Computed values

Q: What does DFT (r2SCAN) give for Ni6Pr3Si2 (Im-3m)?
A: The spin polarization of the current (negative for minority spin) is 0.00 %, the lowest Drude plasma frequency in any crystal direction is 1.34 eV, the largest principal plasma frequency is 1.34 eV, the ρλ is 56.7 10⁻¹⁶ Ω m², the ρ × λ (best axis) is 56.7 10⁻¹⁶ Ω m² and the resistivity scaling figure of merit ρ0 × λ (worst axis) is 56.7 10⁻¹⁶ Ω m².

Q: What does r2SCAN+rVV10 give for chernovite-(Y) (yttrium arsenate)?
A: The mass density is 4.85 g/cm3, the E_hull (compound itself excluded from the hull) is 10 meV per atom and the E_coh is 5.78 eV atom⁻¹.
When YAsO4 (I41/amd) is measured, the density is 4.87 g/cm³ (chernovite).

Q: What does hybrid DFT (HSE06) give for KP2S6Sb (P2_1)?
A: The calculated Eg^dir is 3.17 eV and the calculated band-gap energy (incl. SOC) is 3.09 eV.
Experiment gives KP2S6Sb (P21) a band gap of 2.9 eV (powder, 295 K, UV-vis diffuse reflectance).

Q: What does DFT (r2SCAN) give for FeGaMn (P6_3/mmc)?
A: The maximum local moment m_max is 3.49 μ_B, the net magnetization is 1.75 T, the spin polarization ratio at the Fermi energy (absolute value) is 70 % and the min(E_non-FM) − EFM is 29 meV per magnetic atom.